We ran PET-OMAD-S (machine-learned potential) on tetragonal BiCdCl3Mg2 (P4/mmm, No. 123) (remark: without LO-TO splitting) and found that its highest phonon wavenumber at q = 0 (without LO–TO splitting) is 291 cm-1.
We ran MACE-MPA-0+D3(BJ) (machine-learned potential) on Hg2ZnSTe2 (P3m1) (remark: without LO-TO splitting) and found that its highest phonon wavenumber at q = 0 (without LO–TO splitting) is 243 cm-1.
We ran rev-vdW-DF2 on hexagonal BInN2 (P-6m2, No. 187) (remark: without LO-TO splitting) and found that its highest phonon wavenumber at q = 0 (without LO–TO splitting) is 900 cm-1.
When tetragonal Al2Mo (I4/mmm, No. 139) is calculated with PET-OMat-S (machine-learned potential) (remark: without LO-TO splitting), the highest phonon wavenumber at q = 0 (without LO–TO splitting) is 335 cm-1.
When tetragonal Ga2InN3 (I-4m2, No. 119) (ε_[001] = +1%, uniaxial) is calculated with PET-OMat-S (machine-learned potential) (remark: without LO-TO splitting), the highest phonon wavenumber at q = 0 (without LO–TO splitting) is 619 cm-1.
When FeAlO3 (R32) (at 4 GPa) is calculated with DFT-PBEsol (remark: without LO-TO splitting), the highest phonon wavenumber at q = 0 (without LO–TO splitting) is 686 cm-1.
When SiGe2C (P-4m2) is calculated with DFT-PBEsol (remark: without LO-TO splitting), the highest phonon wavenumber at q = 0 (without LO–TO splitting) is 576 cm-1.
We ran PET-MAD-S 1.6+D3(BJ) (machine-learned potential) on NaCuSe (P4/nmm) (+2.4% biaxial strain in the (110) plane) (remark: without LO-TO splitting) and found that its highest phonon wavenumber at q = 0 (without LO–TO splitting) is 211 cm-1.
When tetragonal O6PbSrTi2 (P4mm, No. 99) is calculated with SevenNet-l3i5 (machine-learned potential) (remark: without LO-TO splitting), the highest phonon wavenumber at q = 0 (without LO–TO splitting) is 769 cm-1.
When monoclinic ordered In0.75Ga0.25N (Cm, No. 8) is calculated with PET-OMat-S (machine-learned potential) (remark: without LO-TO splitting), the highest phonon wavenumber at q = 0 (without LO–TO splitting) is 589 cm-1.
We ran DFT-PBEsol on orthorhombic ordered Si0.125Ge0.875 (Pmm2, No. 25) (remark: without LO-TO splitting) and found that its highest phonon wavenumber at q = 0 (without LO–TO splitting) is 385 cm-1.
When cubic F3RbSn (Pm-3m, No. 221) (constrained to the CsSnF3 lattice) is calculated with SevenNet-l3i5 (machine-learned potential) (remark: without LO-TO splitting), the highest phonon wavenumber at q = 0 (without LO–TO splitting) is 128 cm-1.
We ran DFT-PBE on KLi7O4 (P-43m) (remark: without LO-TO splitting) and found that its highest phonon wavenumber at q = 0 (without LO–TO splitting) is 603 cm-1.
We ran MACE-MPA-0 (machine-learned potential) on TaMo (Cmmm) (remark: without LO-TO splitting) and found that its highest phonon wavenumber at q = 0 (without LO–TO splitting) is 208 cm-1.
When rhombohedral AuInN2 (R-3m, No. 166) is calculated with PET-MAD-S 1.6 (machine-learned potential) (remark: without LO-TO splitting), the highest phonon wavenumber at q = 0 (without LO–TO splitting) is 377 cm-1.
We ran DFT-PBEsol on rhombohedral AlO4ScZn (R3m, No. 160) (under biaxial strain of -3% in the (0001) plane, other dimensions fixed) (remark: without LO-TO splitting) and found that its highest phonon wavenumber at q = 0 (without LO–TO splitting) is 733 cm-1.
When tetragonal CdGeTe4Tl2 (I-42m, No. 121) (under uniaxial strain of +2% in the [001] direction, other dimensions fixed) is calculated with DFT-PBEsol (remark: without LO-TO splitting), the highest phonon wavenumber at q = 0 (without LO–TO splitting) is 213 cm-1.
When tetragonal ordered NaTa0.5Nb0.5O3 (P4/m, No. 83) is calculated with MACE-MPA-0 (machine-learned potential) (remark: without LO-TO splitting), the highest phonon wavenumber at q = 0 (without LO–TO splitting) is 880 cm-1.
When monoclinic GeN2OSi (Cc, No. 9) (ε_[010] = +1%, uniaxial) is calculated with DFT-PBEsol (remark: without LO-TO splitting), the highest phonon wavenumber at q = 0 (without LO–TO splitting) is 984 cm-1.
We ran PET-MAD-S 1.6 (machine-learned potential) on In2AlSbAs2 (Imm2) (remark: without LO-TO splitting) and found that its highest phonon wavenumber at q = 0 (without LO–TO splitting) is 330 cm-1.
We ran PBE+D3(BJ) on trigonal hafnium(IV) telluride (P-3m1, No. 164) (under uniaxial strain of +2.4% in the [0001] direction, other dimensions fixed) (remark: without LO-TO splitting) and found that its highest phonon wavenumber at q = 0 (without LO–TO splitting) is 182 cm-1.
When monoclinic ordered RbCsSe1.5S1.5 (Cm, No. 8) is calculated with DFT-PBE (remark: without LO-TO splitting), the highest phonon wavenumber at q = 0 (without LO–TO splitting) is 444 cm-1.
Experimentally, unstrained C (diamond, Fd-3m) has a highest zone-centre phonon of 1332 cm⁻¹ (single crystal, T2g, Raman). When C (Fd-3m) (+1.5% biaxial strain in the (001) plane) is calculated with CHGNet 0.3.0+D3(BJ) (machine-learned potential) (remark: without LO-TO splitting), the highest phonon wavenumber at q = 0 (without LO–TO splitting) is 1011 cm-1.
Experimentally, CO2 (alpha-CO2 (cubic), Pa-3) has a highest zone-centre phonon of 2344 cm⁻¹ (film, 65 K, infrared transmission spectroscopy). We ran DFT-PBEsol on hexagonal carbon dioxide (P6_222, No. 180) (remark: without LO-TO splitting) and found that its highest phonon wavenumber at q = 0 (without LO–TO splitting) is 1243 cm-1.
We ran rSCAN on a sheet of PtS2 (+4.8% biaxial strain in its plane) (remark: without LO-TO splitting) and found that its highest phonon wavenumber at q = 0 (without LO–TO splitting) is 319 cm-1.
We ran revPBE on trigonal BeSe2Zn (P3m1, No. 156) (remark: doubtful; without LO-TO splitting) and found that its highest phonon wavenumber at q = 0 (without LO–TO splitting) is 686 cm-1.
When a two-dimensional (2D) nanosheet of ordered Zr0.5Ti0.5Se2 (biaxially strained in plane by +1.6%) is calculated with DFT (LDA) (remark: without LO-TO splitting), the highest phonon wavenumber at q = 0 (without LO–TO splitting) is 282 cm-1.
Measurements on unstrained AgInO2 (3-layer polytype, R-3m) find a highest zone-centre phonon of 614 cm⁻¹ (powder, Raman). When 3R-silver indium oxide (under biaxial strain of -2.4% in the (10-10) plane) is calculated with PET-OMAD-S (machine-learned potential) (remark: without LO-TO splitting), the highest phonon wavenumber at q = 0 (without LO–TO splitting) is 634 cm-1.
When TaAu7 (Im-3m) is calculated with EAM (force field) (remark: without LO-TO splitting), the highest phonon wavenumber at q = 0 (without LO–TO splitting) is 124 cm-1.
We ran DFT-PBE on HfTiNi2Sn2 (Pmn21) (+1.5% biaxial strain in the (100) plane) (remark: without LO-TO splitting) and found that its highest phonon wavenumber at q = 0 (without LO–TO splitting) is 244 cm-1.
Experimentally, MoSSe (Janus 2H-type monolayer, P3m1) has a highest zone-centre phonon of 441 cm⁻¹ (monolayer, 298 K, Raman). We ran PBE+D3(BJ) on hexagonal MoSSe (P-6m2, No. 187) (under uniaxial strain of +1% in the [0001] direction, other dimensions fixed) (remark: without LO-TO splitting) and found that its highest phonon wavenumber at q = 0 (without LO–TO splitting) is 455 cm-1.
When AuAg2Sb2 (Aea2) is calculated with PET-OMAD-S (machine-learned potential) (remark: without LO-TO splitting), the highest phonon wavenumber at q = 0 (without LO–TO splitting) is 174 cm-1.